Simulation summary

DFT-r2SCAN run on Na4HgP2 (R-3m), +0.75% uniaxial strain along [0001] finished: V/N = 26.1 Å^3/atom; vs measured: unstrained Na4HgP2 (R-3m): volume = 26.32 Å³/atom (diffraction)
optB88-vdW run on monoclinic SnMo₂Se₄Te₂ (Cm, monoclinic) (remark: doubtful: it includes the strain energy of another functional's geometry) finished: formation energy per atom = -0.24 eV atom⁻¹